First-principles data

Q: What does MS-B86bl give for a (100) slab of FeMnYGe2 [I-4m2, No. 119] (7.8 Å film)?
A: The magnetization M is 1.11 μ_B/atom.

Q: What does N12 give for CaLaRh2Sn4 [P-1] (remark: doubtful: it includes the strain energy of another functional's geometry)?
A: The enthalpy of mixing ΔH_mix from the Cmcm end members CaRhSn2 and LaRhSn2 is -1.795 meV per atom.

Task: estimate the DFT-LDA result for Nb3Ta4 [R-3m, No. 166].
Answer: N(E) within ~0.2 eV of EF 1.412 states/eV per atom

Q: What does r2SCAN+SOC give for Sr(Ba) in Zn2Ba [Imma, No. 74] (1 in 8) (remark: doubtful: it includes the strain energy of another functional's geometry)?
A: The substitutional energy is -0.05 eV.

Task: estimate the BLYP result for v(Al)^{0} (4-fold site) in Al3Co2Nb [P4/mmm, No. 123] (24-atom cell, from the pure elements) (remark: doubtful: it includes the strain energy of another functional's geometry).
Answer: ΔEf 2.01 eV

Q: What does HISS+SOC give for Ni12W2Re [I4/m, No. 87]?
A: The N(E) within ~0.4 eV of EF is 0.476 states/eV per atom.

Q: What does B3PW91 give for a neutral Pb vacancy in La2PbSnO6 [R3] (40-atom cell)?
A: The calculated highest occupied to lowest unoccupied eigenvalue gap is 2.426 eV.

Q: What does HISS give for a (100) slab of Na3H2I [Immm, No. 71] (8.6 Å film)?
A: The ionization energy is 5.82 eV.

Q: What does HSE give for Hg(In) in cubic double perovskite InKCs2Cl6 (1 in 4)?
A: The calculated largest energy gap near the Fermi level is 4.016 eV, the calculated highest occupied to lowest unoccupied eigenvalue gap is 0.000 eV, the cell spin magnetic moment is 1 μB and the largest single-site spin moment (m_max) is 0.135 μB.

Task: estimate the HSE06+D3(BJ) result for P substituting for S (site 1 of 7) in Ta2Sn2S7Se [P3m1] (1 in 28).
Answer: substitutional energy 2.27 eV

In the lab, MgTe (phase not stated) shows a band gap of 3.49 eV.
Task: estimate the HSE result for NiAs-type MgTe [P63/mmc].
Answer: calculated bandgap energy 1.48 eV

Task: estimate the r²SCAN result for a (100) slab of Zn3Ag4 [I4/mmm, No. 139] (7.6 Å film).
Answer: N(E) within ~0.2 eV of EF 0.316 states/eV per atom

Q: What does SCAN give for La(Sr) (10-fold site) in Sr3SiO5 [I4/mcm, No. 140] (1 in 12) (remark: doubtful: it includes the strain energy of another functional's geometry)?
A: The substitutional energy is 1.66 eV.

Task: estimate the r2SCAN+SOC result for Lu(Sc) (next to 6 Ag, 2 Bi and 6 Sc) in BiAg5Sc6 [C2/m, No. 12] (1 in 12).
Answer: N(E) within ~0.4 eV of EF 0.853 states/eV per atom

In experiments on LuPO4 (I41/amd), the bulk modulus is 184 GPa (powder, high-pressure X-ray diffraction).
Q: What does r²SCAN give for LuPO4 [P4/nbm, No. 125]?
A: The bulk modulus B0 is 176 GPa.

When In2O3 (R-3c) is measured, the volume is 12.61 Å³/atom (diffraction).
Q: What does r2SCAN+rVV10 give for corundum-type In2O3 [R-3c]?
A: The atomic volume is 12.6 A^3/atom.